Calculated properties

formula & symmetry & case & theory & remark & result & experiment \\
\hline
Mg$_{3}$PdPt$_{2}$Ga$_{3}$ & P$\bar{6}$2m, #189 & - & r2SCAN meta-GGA & - & principal component of the electric field gradient at the platinum site 9.13 ×10²¹ V/m²; Pt quadrupolar asymmetry parameter η$_{Q}$ 0.00 & - \\
MnCoGe & Pnma & - & r²SCAN with spin–orbit coupling & - & magnetocrystalline anisotropy constant 0.044 MJ/m³; magnetocrystalline anisotropy energy 0.0054 meV per magnetic atom; magnetocrystalline anisotropy field μ₀H_A 0.093 T; κ (magnetic hardness) 0.20; theoretical limit of the magnetic energy product (BH)_max 82 kJ/m³ & - \\
Zr$_{2}$FeIr$_{3}$ & R$\bar{3}$m, #166 & - & r²SCAN with spin–orbit coupling & - & magnetocrystalline anisotropy constant 8.62 MJ/m³; magnetocrystalline anisotropy energy 5.3 meV per magnetic atom & - \\
Ti$_{2}$MnFe & P4/mmm, #123 & - & r²SCAN with spin–orbit coupling & - & m$_{orb}$(Ti) for M ∥ c -0.012 μ_B; m$_{orb}$(Mn) for M ∥ c 0.020 μ_B; m$_{orb}$(Fe) for M ∥ c 0.026 μ_B; m$_{L}$(Mn) with spins along the a direction 0.019 μ_B; m$_{L}$(Fe) with spins along the a direction 0.024 μ_B & - \\
antimony selenoiodide (SbSeI) & Pnma, #62 & - & revTPSS & - & lattice parameter along the a axis 8.763 angstrom; lattice parameter b 4.124 angstrom; lattice parameter c 10.671 angstrom & a = 8.698, b = 4.127, c = 10.412 Å (structure determination, on the paper's own axes) \\
Co(IO3)2 & P21 & - & r2SCAN meta-GGA & - & O rms displacement from equilibrium along a, ⟨u_a²⟩^(1/2), at 298 K 0.110 angstrom; √⟨u_b²⟩ of O at 298 K 0.130 angstrom; rms thermal displacement of O atoms parallel to c at 298 K 0.113 angstrom & - \\
SrIrCu & Imma, #74 & - & r2SCAN meta-GGA & - & absolute value of the nuclear quadrupole coupling constant of iridium 365 MHz; Ir NQR frequency ν$_{NQR}$ (highest line) 182 MHz & - \\
Y$_{3}$Co$_{2}$Zn$_{4}$ & C2/m, #12 & - & r²SCAN with spin–orbit coupling & - & magnetocrystalline anisotropy constant 0.025 MJ/m³; magnetocrystalline anisotropy energy 0.014 meV per magnetic atom & - \\
La$_{2}$NiIr$_{3}$ & R$\bar{3}$m, #166 & - & r2SCAN meta-GGA & - & principal component of the electric field gradient at the iridium site -28.1 ×10²¹ V/m²; Ir quadrupolar asymmetry parameter η$_{Q}$ 0.44; absolute value of the nuclear quadrupole coupling constant of iridium 554 MHz; Ir NQR frequency ν$_{NQR}$ (highest line) 286 MHz & - \\
CuZn2InSe4 & I-42m & Sn on In's site & HSE06 hybrid DFT & - & (0/+) level relative to the valence band maximum 1.31 eV; (0/+) level's depth below the conduction band minimum 0.13 eV & - \\
hexagonal GST & - & - & HSE06 with spin–orbit coupling & - & intrinsic a-axis conductivity normalised by the relaxation time τ at 900 K 1.7 ×10¹⁸ per Ω m s; intrinsic c-axis conductivity per unit relaxation time (σ$_{c}$/τ) at T = 600 K 0.054 ×10¹⁸ per Ω m s; intrinsic c-axis conductivity per unit relaxation time (σ$_{c}$/τ) at T = 900 K 0.51 ×10¹⁸ per Ω m s & - \\
LaSn$_{3}$(110)/Pb$_{2}$ZrTiO$_{6}$(100) [perovskite (110)] interface & - & - & r²SCAN+rVV10 & this method failed a lab check: work of separation & work of interfacial separation 1.40 J m⁻² & - \\
LiAcPt$_{2}$Si$_{2}$ & P$\bar{3}$m1, #164 & - & r2SCAN meta-GGA & - & principal component of the electric field gradient at the platinum site 4.34 ×10²¹ V/m²; Pt quadrupolar asymmetry parameter η$_{Q}$ 0.00 & - \\
Ca$_{2}$Ir$_{2}$Sn$_{2}$B & C2/m, #12 & - & r2SCAN meta-GGA & - & absolute value of the nuclear quadrupole coupling constant of iridium 113 MHz; Ir NQR frequency ν$_{NQR}$ (highest line) 57.1 MHz & - \\
AgIn$_{5}$Se$_{8}$ & P$\bar{4}$2m, #111 & - & HSE06 with spin–orbit coupling & - & intrinsic Seebeck coefficient at 600 K -723 uV/K & - \\
a-Se$_{67}$Sb$_{20}$Te$_{13}$ & - & - & r²SCAN+rVV10 & - & mean coordination 2.295; formation energy relative to the pure elements -0.039 eV atom⁻¹ & - \\